Simulation summary

Compound	Space group	System	Functional	Remark	Computed VBM–CBM gap [eV]	measured
Lu2CS	P63/mmc	-	DFT-HSE06	doubtful	0.60	-
Ni2PdO4	Cmmm	-	HSE12s	not the ground state	3.07	-
TiNb2Ni2Ru	I4/mmm	-	HSE12s	-	0.00	-
Mg2CdZnO4	P-4m2	+1% uniaxial strain along [001]	DFT-HSE06	-	2.91	-
SrY2Al9	R-3m	lattice fixed to that of LaY2Al9	revTPSS	-	0.00	-
NaLaVO4	P4/nmm	uniaxial strain ∥ [001]: -1.5%	optB88-vdW	not the ground state	0.00	-
HfAgGa2	P4/mmm	-	vdW-DF3-opt1	-	0.00	-
CsAlSe3	Cc	(001) biaxial strain, ε = +0.8%	DFT-HSE06	-	2.84	-
Mg2MnRuAl2	Cmmm	-	DFT-HSE06	-	0.00	-
SrCdOTe	P63mc	-	DFT-HSE06	-	2.03	-
BiTeF	P63mc	(0001) in-plane biaxial strain of +2%, no out-of-plane cell relaxation	PBE0-1/3+SOC	-	2.08	-
PtAg5	P-6m2	-	HSE12s	-	0.00	-
MgZr4Zn	P4/mmm	-	DFT-PBEsol	-	0.00	-
NaZn2GaO4	I-42m	-	DFT-HSE06	-	3.35	-
W5Fe	P4/mmm	-	DFT-HSE06	-	0.00	-
In3GaN4	Pm	-	DFT-HSE06	-	1.06	-
Sc4Ga3N7	R3m	lattice fixed to that of Sc4In3N7	DFT-HSE06	-	1.75	-
L12 Pt3Ag	Pm-3m	-1.6% uniaxial strain along [001]	LAK	-	0.00	-
Li2ThBr2I4	C2/m	-	DD-r2SCANH+SOC	-	5.24	-
CuAl2AsS2	I-4m2	-	DFT-HSE06	-	2.02	-
SrSbBiO6	P312	+3% uniaxial strain along [11-20]	OFR2	-	1.62	-
LaCuSb	P-6m2	on the lattice of LaPtSb	DFT-r2SCAN	-	0.00	-
Na2HgO2	I4/mmm	uniaxial strain ∥ [100]: -1.5%	GLLB-SC	-	3.96	-
CaAgAl4Ge2	R-3m	-	DFT-HSE06	-	0.00	-
Al4TeSeS2	R3m	under 4 GPa	GW (G₀W₀@r2SCAN)	-	1.22	-
InAlPSb	R3m	-	DFT-HSE06	-	0.25	-
Sr2NiP	Amm2	-	HSE12s	-	0.00	-
1T-NiTe2	P-3m1	-	DFT-HSE06	-	0.00	band gap 0 eV (a metal, no gap)
HgIn2Te2Se2	P2	-	DFT-HSE06	-	1.17	-
Zn2CdO3	Cmc21	-	CAM-B3LYP	-	4.86	-
Sr3Sc4O9	R3	-	RS-DDH	-	5.79	-
AgAlS2	R-3m	(0001) biaxial strain, ε = +1%	DD-RSH-CAM	-	3.00	unstrained AgAlS2 (chalcopyrite, I-42d): band gap 3.13 eV